Calculated properties

According to CHGNet 0.3.0 (machine-learned potential), marcasite-type ruthenium diphosphide (-1.5% biaxial strain in the (100) plane) has a lowest q = 0 optical phonon frequency ν_opt (minus sign if imaginary) of -119.4 cm^-1. According to rigid-ion Morse (force field), cubic barium titanate (Pm-3m) has a lowest q = 0 optical phonon frequency ν_opt (minus sign if imaginary) of 191.7 cm^-1. According to PBE, ordered Si0.5Ge0.5 (Pmma) (-1% biaxial strain in the (010) plane) has a lowest q = 0 optical phonon frequency ν_opt (minus sign if imaginary) of 97.99 cm^-1. According to PBEsol, NaI (Fm-3m) (+2.4% biaxial strain in the (001) plane, other dimensions held) has a lowest q = 0 optical phonon frequency ν_opt (minus sign if imaginary) of 95.22 cm^-1, a direction-averaged optical dielectric constant of 3.400, a directionally averaged long-wavelength refractive index of 1.844 and a refractive index difference ne − no of 0.000. Measurements on unstrained NaI (Fm-3m) find a refractive index of 1.85 (single crystal). Measurements on unstrained NaI (NaCl type, Fm-3m) find an electronic permittivity of 2.91. At the SevenNet-l3i5 (machine-learned potential) level, ordered GeZr0.5Hf0.5O3 (P4/mmm) shows a lowest q = 0 optical phonon frequency ν_opt (minus sign if imaginary) of -294.2 cm^-1. At the PBE level, ordered Mg0.25Zn0.75O (Pmm2) (+1.5% biaxial strain in the (001) plane, other dimensions held) shows a lowest q = 0 optical phonon frequency ν_opt (minus sign if imaginary) of 102.9 cm^-1. At the SevenNet-l3i5 (machine-learned potential) level, LaTaO2S2 (R-3m) shows a lowest q = 0 optical phonon frequency ν_opt (minus sign if imaginary) of -119.0 cm^-1. At the r2SCAN level, PtIn2 (Fm-3m) (at 4 GPa) shows a lowest q = 0 optical phonon frequency ν_opt (minus sign if imaginary) of 146.6 cm^-1. According to PBEsol, ScBN2 (R3m) has a lowest q = 0 optical phonon frequency ν_opt (minus sign if imaginary) of 165.0 cm^-1, a direction-averaged optical dielectric constant of 7.865, a directionally averaged long-wavelength refractive index of 2.804 and a refractive index difference ne − no of -0.055. At the PBEsol level, CuAgO (Cmme) (+2% uniaxial strain along [001]) shows a lowest q = 0 optical phonon frequency ν_opt (minus sign if imaginary) of 34.08 cm^-1. According to PBE, ferruccite (sodium tetrafluoroborate) (Cmcm) (+1% biaxial strain in the (001) plane) has a lowest q = 0 optical phonon frequency ν_opt (minus sign if imaginary) of 39.29 cm^-1, a direction-averaged optical dielectric constant of 1.737 and a directionally averaged long-wavelength refractive index of 1.318. As measured, unstrained NaBF4 (orthorhombic, Cmcm) has a refractive index of 1.3068 (at 589 nm, greatest principal value). At the PET-OMAD-S+D3(BJ) (machine-learned potential) level, AlBNP (P3m1) (at 5 GPa) shows a lowest q = 0 optical phonon frequency ν_opt (minus sign if imaginary) of 160.0 cm^-1. According to rSCAN, a 2D slab of gallium selenide has a lowest q = 0 optical phonon frequency ν_opt (minus sign if imaginary) of 58.10 cm^-1. According to rigid-ion Morse (force field), layered perovskite strontium orthotitanate (+0.75% biaxial strain in the (100) plane) has a lowest q = 0 optical phonon frequency ν_opt (minus sign if imaginary) of 106.9 cm^-1. According to PBE, AgSbSeTe (P3m1) (+2% biaxial strain in the (0001) plane) has a lowest q = 0 optical phonon frequency ν_opt (minus sign if imaginary) of 32.63 cm^-1. At the PET-OMat-S (machine-learned potential) level, ZnO (P42/mnm) shows a lowest q = 0 optical phonon frequency ν_opt (minus sign if imaginary) of 55.04 cm^-1. At the PET-OMat-S (machine-learned potential) level, tetragonal WSi2 (I4/mmm) (+1% uniaxial strain along [001]) shows a lowest q = 0 optical phonon frequency ν_opt (minus sign if imaginary) of 254.6 cm^-1. At the PBEsol level, Sr2H2ClBr (P4mm) (+4.5% shear strain between [110] and [001]) shows a lowest q = 0 optical phonon frequency ν_opt (minus sign if imaginary) of 89.96 cm^-1. At the LDA level, ordered Sn0.25Si0.75 (P-4m2) (-3% biaxial strain in the (001) plane) shows a lowest q = 0 optical phonon frequency ν_opt (minus sign if imaginary) of 88.31 cm^-1. At the PBEsol level, a 2D slab of HfSeO (+1% biaxial strain in its plane) shows a lowest q = 0 optical phonon frequency ν_opt (minus sign if imaginary) of 128.3 cm^-1. At the PBEsol level, gallium phosphate (I-4) shows a lowest q = 0 optical phonon frequency ν_opt (minus sign if imaginary) of 127.4 cm^-1, a direction-averaged optical dielectric constant of 2.461, a directionally averaged long-wavelength refractive index of 1.569 and a refractive index difference ne − no of 0.013. In the lab, GaPO4 (P3121) shows an electronic permittivity of 2.57 (optical). In the lab, GaPO4 (quartz type, P3121) shows a refractive index of 1.603 (at 589 nm). According to MACE-MPA-0 (machine-learned potential), Ag5In3O4 (C2/m) has a lowest q = 0 optical phonon frequency ν_opt (minus sign if imaginary) of -53.13 cm^-1. According to PBEsol, a sheet of NiBr2 has a lowest q = 0 optical phonon frequency ν_opt (minus sign if imaginary) of 107.6 cm^-1. At the rVV10 level, ordered W0.5Mo0.5S0.5Te1.5 (P3m1) shows a lowest q = 0 optical phonon frequency ν_opt (minus sign if imaginary) of 22.20 cm^-1.